PdIn in No. 221 was studied in GGA-PBEsol, where its ΔEf equals -0.5 eV/atom. Experiment gives it a formation enthalpy of -122.8 kJ/mol (powder, 320 K, liquid-tin solution calorimetry). ScBP2 in P-3m1 was studied in r²SCAN (remark: doubtful: it includes the strain energy of another functional's geometry), where its ΔEf equals -0.5 eV/atom. Within GGA-PBE, γ-silver sulfoiodide is found to have a ΔEf of -0.1 eV/atom. Within GGA-PBE, HfNbSiO6 in No. 44 is found to have a ΔEf of -2.4 eV/atom. Fe6AlSbN2 in No. 225 was studied in GGA-PBE, where its ΔEf equals -0.1 eV/atom. Within MACE-MPA-0 (machine-learned potential), Hf3Ge2 in No. 127 is found to have a ΔEf of -0.7 eV/atom. BaCdPb2 in Amm2 was studied in LDA (remark: doubtful: it includes the strain energy of another functional's geometry), where its ΔEf equals -0.2 eV/atom. Within GGA-PBEsol, CoPt2NiGe4 in No. 6 is found to have a ΔEf of -0.4 eV/atom. Within revPBE, KNbCl6 (potassium hexachloroniobate(V)) in No. 216 (remark: doubtful: it includes the strain energy of another functional's geometry) is found to have a ΔEf of -1.4 eV/atom. Mg3ZnSeTe3 in R3m was studied in GGA-PBE, where its ΔEf equals -0.8 eV/atom. Within LDA, InGaSSe in No. 6 (remark: doubtful: it includes the strain energy of another functional's geometry) is found to have a ΔEf of -0.6 eV/atom. Within r²SCAN, Ti2GeO6 in No. 5 (remark: doubtful) is found to have a ΔEf of -2.7 eV/atom.